| formula | space group | case | theory | remark | result | observed |
|---|---|---|---|---|---|---|
| hexagonal La2Cu2I | P-6m2 | - | PBE | - | volume 28.0 Å³/atom | - |
| tetragonal zirconium(IV) sulfide | P42/nmc | - | LDA | doubtful: it includes the strain energy of another functional's geometry | formation energy -1.54 eV/atom | ZrS2 (P-3m1): formation enthalpy -135.3 kcal/mol (298 K) |
| Cr2SeO5 | C2/m | - | r²SCAN | - | net magnetic moment 0.00 μB/atom | - |
| GaGe2SbSe5 | P3m1 | - | PBEsol | doubtful: it includes the strain energy of another functional's geometry | formation energy -0.29 eV/atom | - |
| tetragonal Pb3STe2 | I4/mmm | - | PBEsol | - | formation energy -0.38 eV/atom | - |
| orthorhombic CoNi3B2 | Fmm2 | +2% uniaxial deformation along [001], cell otherwise fixed | WC | - | net magnetic moment 0.14 μB/atom | - |
| tetragonal Ba2PbHfO6 | P4/mmm | - | r²SCAN | - | calculated band gap 1.68 eV | - |
| orthorhombic ordered In0.5Ga0.25Al0.25N | Ama2 | - | HSE06@PBE | - | calculated band gap 1.73 eV | - |
| bcc iron | Im-3m | - | LDA (VWN) | - | density of states within about 0.2 eV of the Fermi level 0.994 states/eV per atom; mean Fermi velocity 4.129 10⁵ m/s; spin polarisation near the Fermi level 40.91 %; largest spin moment on one atom 2.091 μB | ordered moment 2.2 μB (for Fe, neutron scattering) |
| zinc-blende mercuric selenide | - | biaxial ε∥ = +1.2%, (111) plane | MACE-MPA-0 (machine-learned potential) | - | lowest optical phonon at the zone centre (negative if imaginary) 99.04 cm⁻¹ | - |
| cubic NiW2 | Fm-3m | - | PBEsol | doubtful | mean Fermi velocity 3.631 10⁵ m/s | - |
| tetragonal ordered In0.5Ga0.5N | P-4m2 | +2% uniaxial deformation along [110] | GFN1-xTB (tight binding) | - | volume 14.9 Å³/atom | - |
| orthorhombic Pb2ZrSnO6 | Amm2 | biaxial ε∥ = +2%, (001) plane | HSE06@PBE | - | calculated band gap 3.34 eV | - |
| tetragonal CoPt3AgCd3 | P4mm | - | PET-OMat-S (machine-learned potential) | - | formation energy 0.00 eV/atom | - |
| monoclinic SnSi2O6 | C2 | +0.5% uniaxial deformation along [100] | PBE | - | lattice constant a 9.410 Å; lattice constant b 4.960 Å; lattice constant c 5.756 Å; density 3.349 g/cm³; mean distance to the nearest neighbour 1.669 Å; shortest distance from Si to its first shell of neighbours 1.630 Å | - |
| hexagonal InVO2Se2 | P-6m2 | - | LDA | doubtful: it includes the strain energy of another functional's geometry | formation energy -1.03 eV/atom | - |
| tetragonal Fe4Co3Pd | P4/mmm | - | EAM (force field) | - | shear modulus (Hill average) 65.57 GPa; Young's modulus (Hill average) 176.0 GPa; elastic constant C11 219.1 GPa; elastic constant C12 166.8 GPa; elastic constant C13 168.9 GPa; elastic constant C33 222.8 GPa | - |
| monoclinic Hf3C2N | C2/m | biaxial ε∥ = +2.25%, (010) plane | vdW-DF-C09 | - | calculated band gap 0.00 eV | - |
| monoclinic YSc4InN6 | Cm | - | AM05 | - | hole mass (harmonic mean over directions) 0.403 m_e | - |
| hexagonal CrTaSe2Te2 | P-6m2 | - | LDA | not the ground state | net magnetic moment 0.31 μB/atom | - |
| trigonal Fe3CoPtNi | P3m1 | biaxial ε∥ = -2.25%, (0001) plane | LDA | doubtful | density of states within about 0.2 eV of the Fermi level 1.155 states/eV per atom; spin polarisation near the Fermi level 31.78 % | - |
| orthorhombic Cs4Sn3S3 | Fmm2 | - | PBEsol | - | formation energy -0.64 eV/atom | - |
| MgMnZnN3 | Cc | spins ferromagnetic | r²SCAN | - | largest spin moment on one atom 1.957 μB | - |
| monoclinic ordered Ge0.5Si0.5O2 | P21 | at p = 8 GPa | r²SCAN | - | mean electron effective mass 0.49 m_e | - |